TeO2 (tellurium(IV) oxide) (space group Pmc21)
functional: MACE-MPA-0+D3(BJ) (machine-learned potential)
remark: doubtful: it relaxed to a cell whose proportions differ from the given one's by over 8%
volume: 15 Å³ per atom
experimental value: TeO2 (P41212): volume 14.66 Å³/atom (diffraction)

Ca2LaCu (space group P4mm)
functional: r²SCAN
volume: 32 Å³ per atom